| crystal | space group | system | functional | result | experiment |
|---|---|---|---|---|---|
| GdRu2Si2 | I4/mmm | - | PBEsol+U | density of states within about 0.2 eV of the Fermi level 0.503 states/eV per atom; spin polarisation near the Fermi level -6.84 %; largest spin moment on one atom 7.071 μB | ordered moment 6.98 μB (tetragonal ThCr2Si2-type, for Gd, 5 K, neutron powder diffraction) |
| HfSi | Cmmm | using the TiSi cell parameters | PBE | density of states within about 0.2 eV of the Fermi level 0.321 states/eV per atom | - |
| WHfO4 | Cmmm | - | r2SCAN | density of states within about 0.2 eV of the Fermi level 0.762 states/eV per atom | - |
| monoclinic Bi2Pd | - | initially P-1 | PBE | density of states within about 0.2 eV of the Fermi level 0.366 states/eV per atom | - |
| Ir2Pt2GeSi3 | Pm | +2% uniaxial deformation along [100] | vdW-DF | density of states within about 0.2 eV of the Fermi level 0.181 states/eV per atom | - |
| Al2Ru | Fm-3m | using the Al2Cu cell parameters | r²SCAN+SOC | density of states within about 0.2 eV of the Fermi level 0.361 states/eV per atom; mean Fermi velocity 8.538 10⁵ m/s | - |
| PtAuSn2 | P-3m1 | - | PBE | density of states within about 0.2 eV of the Fermi level 0.488 states/eV per atom; mean Fermi velocity 7.170 10⁵ m/s; shear modulus (Hill average) 25.39 GPa; Young's modulus (Hill average) 69.87 GPa; elastic constant C11 116.9 GPa; elastic constant C12 79.93 GPa | - |
| Sn5Ge | F222 | -2% biaxial strain in the (001) plane | PBEsol | density of states within about 0.2 eV of the Fermi level 0.443 states/eV per atom; energy relative to the unstrained cell 7.077 meV/atom; mean in-plane stress, positive in tension -2.181 GPa | - |